With PET-OMAD-S (machine-learned potential), we obtain for V2LuYO8 (space group I-4m2) an atomic volume of 13.0 Å³ per atom.

With DFT (r2SCAN), we obtain for PdK2Br4 (space group P4/mmm) an atomic volume of 34.0 Å³ per atom. Measurements on it find a volume of 33.79 Å³/atom (diffraction).

With rigid-ion Morse (force field), we obtain for rutile GeO2 (space group P42/mnm) ((001) biaxial strain, ε = -0.5%) an atomic volume of 9.3 Å³ per atom. As measured, unstrained GeO2 (P42/mnm) has a volume of 9.26 Å³/atom (diffraction).

With CHGNet 0.3.0 (machine-learned potential), we obtain for hexagonal WC (space group P-6m2) (+2.25% biaxial strain in the (10-10) plane) an atomic volume of 10.9 Å³ per atom. As measured, unstrained WC (P-6m2) has a volume of 10.38 Å³/atom (300 K, diffraction).

Calculations on NbRuPtTi (space group P4mm) with PET-MAD-S 1.6 (machine-learned potential) yield an incompressibility of 188 GPa.

Calculations on Al3Ti (space group P4/mmm) with DFT-LDA (remark: doubtful: it includes the strain energy of another functional's geometry) yield a formation energy from the elements of -0.18 eV per atom. As measured, Al3Ti (I4/mmm) has a formation enthalpy of -34 kcal/mol.

Calculations on AgHF2 (space group R-3m) (on the lattice of NaHF2) with DFT (PBEsol) yield an average nearest-neighbor distance of 1.419 Å and an average nearest-neighbor distance at the 6-coordinate Ag site of 2.320 Å.

Calculations on BeZnSe2 (space group R3m) (+0.5% biaxial strain in the (0001) plane) with PET-OMAD-S (machine-learned potential) yield an elastic strain energy of 0.442 meV atom⁻¹ and a ⟨σ∥⟩ (tension positive) of 0.718 GPa.

Calculations on MgZnSSe (space group P3m1) (-1% biaxial strain in the (0001) plane) with PBE0@PBE yield a theoretical energy gap of 3.48 eV.

With rSCAN, we obtain for PtHfSi (space group F-43m) a harmonic average of the effective mass of holes over crystal directions of 0.403 mₑ, an isotropic shear modulus μ (Hill approximation) of 74.16 GPa, a VRH-averaged elastic modulus E of 195.1 GPa, an elastic tensor component C11 of 249.6 GPa and an elastic tensor component C12 of 139.3 GPa.

With DFT (PBEsol), we obtain for BaPbMo2O8 (space group I-4) a harmonic average of the effective mass of holes over crystal directions of 2.469 mₑ, an isotropic shear modulus μ (Hill approximation) of 22.83 GPa, a VRH-averaged elastic modulus E of 61.69 GPa, a Γ-point frequency of the computational cell's topmost phonon branch of 878.9 cm^-1, a ΔH_mix relative to BaMoO4 (I41/a) and PbMoO4 (I41/a) of 5.132 meV atom⁻¹ and a Poisson's ratio (Voigt–Reuss–Hill average) of 0.351.

With hybrid DFT (HSE06), we obtain for antifluorite Li2S (space group Fm-3m) (strained +4.5% in shear between [110] and [001]) a theoretical energy gap of 4.26 eV.

Calculations on WZrN (space group P4/nmm) with PET-MAD-S 1.6 (machine-learned potential) yield an elastic tensor component C44 of 64.57 GPa, a Poisson's ratio (Voigt–Reuss–Hill average) of 0.324, an isotropic aggregate VP of 4.910 km/s, an aggregate shear-wave velocity VS of 2.506 km/s and a ΘD (elastic) of 345.6 K.

Calculations on AlAs (4 GPa) with PBEsol on HSE06 bands + SOC yield an isotropically averaged electron mobility μe at 300 K of 534.0 cm²/Vs and an orientation-averaged mobility of holes at 300 K of 201.4 cm²/Vs. As measured, AlAs (F-43m) at ambient pressure has a hole mobility of 100 cm²/(V s) (approximate). As measured, AlAs (zincblende, F-43m) at ambient pressure has an electron mobility of 294 cm²/(V s).

Calculations on zinc-blende BeSe (space group F-43m) with TASK yield a harmonic average of the effective mass of holes over crystal directions of 0.380 mₑ.

With DFT (r2SCAN), we obtain for TiPbS3 (space group P4mm) a formation energy from the elements of -1.06 eV per atom.

Calculations on TaC2 (space group P6/mmm) (same cell size and shape as TaB2) with DFT (r2SCAN) yield a N(E) within ~0.2 eV of EF of 0.456 states/eV per atom, a Fermi-surface average of vF of 8.271 10⁵ m/s, an unscreened plasma energy averaged over polarisation directions of 10.20 eV, an intraband plasma energy for polarisation parallel to the basal plane of 10.49 eV, an unscreened plasma frequency along c of 9.598 eV and an orientation-averaged ρλ product of 4.442 10⁻¹⁶ Ω m².

With AM05, we obtain for ε-Ti2N (space group P42/mnm) (+3.6% biaxial strain in the (001) plane, other dimensions held) a N(E) within ~0.2 eV of EF of 0.503 states/eV per atom.

Calculations on AlScN2 (space group R3m) (ε_[1-100] = -1.6%, uniaxial) with BLYP (remark: doubtful) yield a harmonic average of the effective mass of holes over crystal directions of 2.225 mₑ.

Calculations on CaO (5 GPa) with rigid-ion Morse (force field) yield an atomic volume of 13.1 Å³ per atom. In the lab, CaO (Fm-3m) at ambient pressure shows a volume of 13.95 Å³/atom (298 K, diffraction).

With DFT (PBEsol), we obtain for LiGa (space group Fd-3m) an isotropic aggregate VP of 4.555 km/s, an aggregate shear-wave velocity VS of 2.708 km/s and a ΘD (elastic) of 365.6 K.

With DFT (r2SCAN), we obtain for SnPb2SSe2 (space group I4mm) an atomic volume of 28.1 Å³ per atom.

Calculations on MgHgSe2 (space group P-4m2) (on the lattice of MgCdSe2) with GLLB-SC yield a theoretical direct band gap of 1.625 eV.

With DFT (PBEsol), we obtain for Mo (strained +1.5% in shear between [110] and [001]) a N(E) within ~0.2 eV of EF of 0.621 states/eV per atom, a Fermi-surface average of vF of 8.056 10⁵ m/s, an unscreened plasma energy averaged over polarisation directions of 8.868 eV, an orientation-averaged ρλ product of 5.825 10⁻¹⁶ Ω m², an elastic strain energy of 1.252 meV atom⁻¹ and a τ of 1.739 GPa. When Mo (Im-3m) is measured, the product of resistivity and mean free path is 6.2 10⁻¹⁶ Ω m² (film, 295 K, by Fuchs' model, Fuchs-Sondheimer fit of resistivity against thickness). When unstrained Mo (Im-3m) is measured, the plasma energy is 7.5 eV.